DFT-r2SCAN gives sulvanite copper niobium sulfide a lattice thermal conductivity along a at 300 K by the Boltzmann equation in r2SCAN of 4.24 W/(m K), a lattice thermal conductivity along b at 300 K by the Boltzmann equation in r2SCAN of 4.24 W/(m K), a lattice thermal conductivity along c at 300 K by the Boltzmann equation in r2SCAN of 4.24 W/(m K), a free path beyond which half of the heat is carried at 300 K by the Boltzmann equation in r2SCAN of 51.7 nm, a mean lattice thermal conductivity with one isotope of each element at 300 K by the Boltzmann equation in r2SCAN of 4.27 W/(m K) and a share of the heat-carrying phonons' scattering that is by four-phonon collisions at 300 K by the Boltzmann equation in r2SCAN of 9.6 %. When it is measured, the thermal conductivity is 2.71 W/(m K) (polycrystal, 323 K, laser flash).

DFT-r2SCAN predicts that GaZnSr (Imm2, no. 44) has a density of 5.26 g/cm³, an energy above competing phases of -2 meV/atom, a cohesive energy of 2.46 eV/atom and a states at Fermi level of 0.40 per eV per atom.

DFT-r2SCAN gives Sn₂CdMgP₄ (I-4, no. 82) a density of 4.10 g/cm³, an energy above competing phases of -1 meV/atom and a cohesive energy of 3.15 eV/atom.

DFT-r2SCAN predicts that Mg₃CaO₄ (Imm2, no. 44) has a lattice thermal conductivity along a at 300 K by the Boltzmann equation in r2SCAN of 16.24 W/(m K), a lattice thermal conductivity along b at 300 K by the Boltzmann equation in r2SCAN of 26.13 W/(m K), a lattice thermal conductivity along c at 300 K by the Boltzmann equation in r2SCAN of 13.67 W/(m K), a free path beyond which half of the heat is carried at 300 K by the Boltzmann equation in r2SCAN of 50.6 nm, a mean lattice thermal conductivity with one isotope of each element at 300 K by the Boltzmann equation in r2SCAN of 18.97 W/(m K) and a share of the heat-carrying phonons' scattering that is by four-phonon collisions in r2SCAN at 300 K of 9.32 %.

DFT-r2SCAN predicts that Y3CuO (Pnma) has a bulk modulus of 87 GPa.

DFT-r2SCAN gives Zn₅SeS₄ (I-4m2, no. 119) a shear modulus of 34 GPa and a Young's modulus of 90 GPa.

r2SCAN+rVV10 predicts that Ga₄GeSb₂Te (I-42m, no. 121) has a largest acousto-optic figure of merit for longitudinal sound of 123.20 10⁻¹⁵ s³/kg, a largest Brillouin figure n⁷p²/ρv of 5152.2 10⁻⁹ m² s/kg, a change of the mean refractive index with pressure of -50.73 10⁻³ per GPa and a largest stress-optic coefficient of 20.2 per TPa.

DFT-PBEsol predicts that the (1 1 0) facet of Nb₃Ti₅ (P4/mmm, no. 123) has a surface energy of 2.16 J/m².